When C₄H₄As₈ in #14 (at 4 GPa) is calculated with r2SCAN+D3(BJ)-ATM, the atomic volume is 15.1 A^3/atom.
We ran PET-OMAD-S (machine-learned potential) on ScHf₂VC₄ in #10 and found that its atomic volume is 11.2 A^3/atom.
We ran r2SCAN+rVV10 on beta-krypton difluoride and found that its atomic volume is 19.2 A^3/atom.
When Ba₂In₇Sn in #115 is calculated with DFT (r2SCAN), the atomic volume is 30.6 A^3/atom.
We ran DFT (LDA) on Ta₄RhIn in #97 and found that its atomic volume is 17.4 A^3/atom.
Experimentally, CdS (F-43m) has a volume of 24.81 Å³/atom (diffraction). We ran DFT (r2SCAN) on zinc-blende CdS in F-43m and found that its atomic volume is 25.4 A^3/atom.
When NiPtCuAl3 in Pmm2 is calculated with DFT (PBEsol), the atomic volume is 15.8 A^3/atom.
When GaBPAs in #160 (+1.2% biaxial strain in the (0001) plane) is calculated with DFT (r2SCAN), the atomic volume is 17.3 A^3/atom.